Calculated properties

formula & symmetry & observed & theory & volume [Å³/atom] \\
\hline
Nb$_4$TcTe$_4$ & I4/m, No. 87 & - & r2SCAN meta-GGA & 23.1 \\
HoIn$_3$ & Pm$\bar{3}$m, No. 221 & volume 23.91 Å³/atom (diffraction) & r2SCAN meta-GGA & 24.2 \\
Li$_3$Ge & R$\bar{3}$m, No. 166 & - & r2SCAN meta-GGA & 15.0 \\
Mg$_2$PdCd & Fm$\bar{3}$m, No. 225 & - & r2SCAN meta-GGA & 17.8 \\
As8O11 & P1 & - & HSE06 hybrid DFT & 19.3 \\
CsLiMoO$_4$ & I$\bar{4}$, No. 82 & - & r²SCAN+rVV10 & 19.9 \\
RaBiO$_2$Br & I4$_1$/amd, No. 141 & - & r²SCAN+rVV10 & 23.9 \\
Y2Zr3O9 & P1 & - & r2SCAN meta-GGA & 12.5 \\